Calculated properties

At the GGA-PBEsol level, Pb₂CdSTe₂ (P3̄m1) shows a c33 of 71.04 GPa, a c44 of 25.30 GPa, a Poisson's ratio from the Hill-averaged bulk and shear moduli of 0.324, an isotropic aggregate VP of 3.220 km/s, a polycrystalline shear wave velocity of 1.641 km/s and a Debye temperature ΘD from the average sound velocity of 179.2 K.
According to GGA-PBEsol, Ca₂ZnN₂ (I4/mmm) has an atomic volume of 15.6 A^3/atom. In the lab, it shows a volume of 16.26 Å³/atom (diffraction).
According to GGA-PBE, zinc blende GaAs (+0.75% shear strain between [110] and [001]) has a ΔE vs. the undeformed cell of 0.219 meV per atom and a shear stress τ of 0.390 GPa.
At the rev-vdW-DF2 level, L12 Pd3Sn (Pm-3m) shows an isotropic aggregate VP of 4.515 km/s, a polycrystalline shear wave velocity of 2.256 km/s and a Debye temperature ΘD from the average sound velocity of 295.3 K.
According to GGA-PBEsol, GaBNP (P3m1) has a formation energy per atom of -0.48 eV per atom.
According to r²SCAN, Nb₄Si₂CN (P3̄m1) (on the lattice of Nb4Al2CN) has a DOS within ~0.2 eV of EF of 0.538 states/eV per atom.
According to PET-OMAD-S (machine-learned potential), SrRh₂P₂ (I4/mmm) has an isotropic shear modulus μ (Hill approximation) of 36.64 GPa, a Young's modulus E in the Hill approximation of 95.66 GPa, a c11 of 181.5 GPa, a c12 of 83.26 GPa, a c13 of 49.50 GPa and a c33 of 83.94 GPa.
According to GGA-PBEsol, GaCu (P3m1) has a DOS within ~0.2 eV of EF of 0.302 states/eV per atom, an average Fermi velocity of 9.022 10⁵ m/s, a direction-averaged ωp of 8.705 eV, an unscreened plasma energy in the basal plane of 9.007 eV, an intraband plasma frequency ωp (E ∥ c) of 8.067 eV and a direction-averaged resistivity scaling figure of merit (ρ0λ) of 7.560 10⁻¹⁶ Ω m².
At the PET-MAD-S 1.6 (machine-learned potential) level, cubic BAs (F-43m) (+3.6% uniaxial strain along [111]) shows a ΔE vs. the undeformed cell of 16.09 meV per atom and a uniaxial stress (tension positive) of 10.22 GPa.
According to MACE-MPA-0 (machine-learned potential), rock salt TaC (Fm3̄m) (+1.6% biaxial strain in the (001) plane) has a lowest zone-center optical phonon frequency (negative if imaginary) of 391.3 cm-1.
According to vdW-DF-cx, MgAl₂GeN₄ (I4̄) (remark: doubtful) has a hole effective mass (harmonic mean over directions) of 1.460 mₑ.
At the GGA-PBEsol level, Ga₂AlN₃ (P3m1) (+1% biaxial strain in the (0001) plane) shows a unit-cell edge length a of 3.186 Å, a cell length c of 7.693 Å, a volumetric mass density of 5.119 g cm⁻³, an average nearest-neighbor distance of 1.927 Å, a minimum first-shell distance around N of 1.891 Å and a distance from N to its farthest first-shell neighbor of 1.963 Å.
According to r²SCAN, HfZrC (R3m) has a theoretical E_gap of 0.00 eV.
At the GGA-PBE level, Hf (Im3̄m) shows a DOS within ~0.2 eV of EF of 1.756 states/eV per atom, an average Fermi velocity of 4.088 10⁵ m/s, a direction-averaged ωp of 6.685 eV and a direction-averaged resistivity scaling figure of merit (ρ0λ) of 5.302 10⁻¹⁶ Ω m².
At the GGA-PBE level, AlB2-type ZrB2 (P6/mmm) (-1% biaxial strain in the (10-10) plane) shows a DOS within ~0.2 eV of EF of 0.102 states/eV per atom.
According to LAK, MoP (P6̄m2) has a DOS within ~0.2 eV of EF of 0.373 states/eV per atom and an average Fermi velocity of 6.302 10⁵ m/s.